DFT results

Na2La2Ti3O10 in I4/mmm
functional: GGA-PBEsol
volume: 12 Å³ per atom
expt.: volume 12.36 Å³/atom (diffraction)

Cd2HgZnSe4 in Cm, +1% biaxial strain in the (001) plane
functional: PET-OMat-S (machine-learned potential)
volume: 29 Å³ per atom